DFT results

With DFT (PBE), we obtain for NbIrGe (niobium iridium germanide) [Pnma] a lattice constant a of 6.502 angstrom, a b lattice parameter of 3.923 angstrom, a c-axis length of 7.460 angstrom, a ρ_calc of 12.49 g/cm3, an average nearest-neighbor distance of 2.550 angstrom and a shortest nearest-neighbor distance of 2.469 angstrom. In the lab, NbIrGe (Pnma) shows a = 6.455, b = 3.892, c = 7.411 Å (diffraction, on the paper's own axes). With DFT (r2SCAN), we obtain for V2CN [P4/mmm] a lattice constant a of 2.912 angstrom and a c-axis length of 4.140 angstrom. With DFT (PBE), we obtain for a B-on-C substitution in Nb4C2PS [P-6m2] (+2.4% (0001) epitaxial strain, dopant fraction 1/8) a lattice constant a of 3.382 angstrom, a c-axis length of 11.42 angstrom, a ⟨d_NN⟩ (dopant site, 6-fold coordination) of 2.289 angstrom and a change in average atomic volume of 0.245 %. With DFT (PBEsol), we obtain for GaAlSb2 (gallium aluminum antimonide) [R3m] a lattice constant a of 4.342 angstrom, a c-axis length of 21.28 angstrom, a ρ_calc of 4.878 g/cm3, an average nearest-neighbor distance of 2.655 angstrom and a mean interatomic distance between antimony and its 4 nearest neighbouring atoms of 2.659 angstrom.